DFT results

When 1T-platinum ditelluride (11-20) (film thickness 8.1 Å) is calculated with DFT-PBE, the work function Φ is 4.42 eV. Experimentally, PtTe2 (1T, P-3m1) has a work function of 4.65 eV (single crystal, (001) face, ultraviolet photoelectron spectroscopy).

When a neutral Va$_\text{N}$ center (site 2 of 4) in Ge3 N8 Si3 (space group Imm2, #44) (28 atoms per supercell, pure elements as reference) is calculated with DFT-PBE, the defect formation energy is 2.51 eV.

When the (11-20) surface of CoFe (space group R-3m) (5.0 Å film) is calculated with PET-OMat-S (machine-learned potential), the surface energy γ is 2.41 J/m².

We ran DFT-r2SCAN on the (11-20) surface of LiBC (lithium borocarbide) (space group P6$_3$/mmc, #194) (film thickness 6.9 Å) (remark: doubtful: it includes the strain energy of another functional's geometry) and found that its surface energy γ is 2.85 J/m².

When a neutral Cu$_\text{i}$ center in magnesium zinc sulfide MgZn$_3$S$_4$ (space group P3m1, #156) (32 atoms per supercell, pure elements as reference) is calculated with DFT-PBE, the defect formation energy is 2.78 eV.

When a neutral K vacancy (4-fold site) in K3TaO8 (space group I-42m) (24-atom cell) is calculated with SCAN, the theoretical largest energy gap near the Fermi level is 3.816 eV and the theoretical energy separation between the highest filled and lowest empty states is 0.000 eV.

We ran MEAM (force field) on the Mn-Fe-Co-Ni compound MnFe$_3$Co$_2$Ni$_{10}$ (space group P4mm, #99) (middle one of the dopant pairs) (remark: doubtful: the cells may differ in a second way, such as a distortion that only some of them made, so their differences needn't come from the stated change) and found that its pair interaction energy E$_{int}$ (negative values indicate attraction) is -0.009 eV.

When Y4AsO4Cl (space group P2/m) is calculated with DFT-PBE, the lattice parameter a is 6.632 Å, the unit-cell parameter b is 3.854 Å and the unit-cell edge length c is 6.819 Å.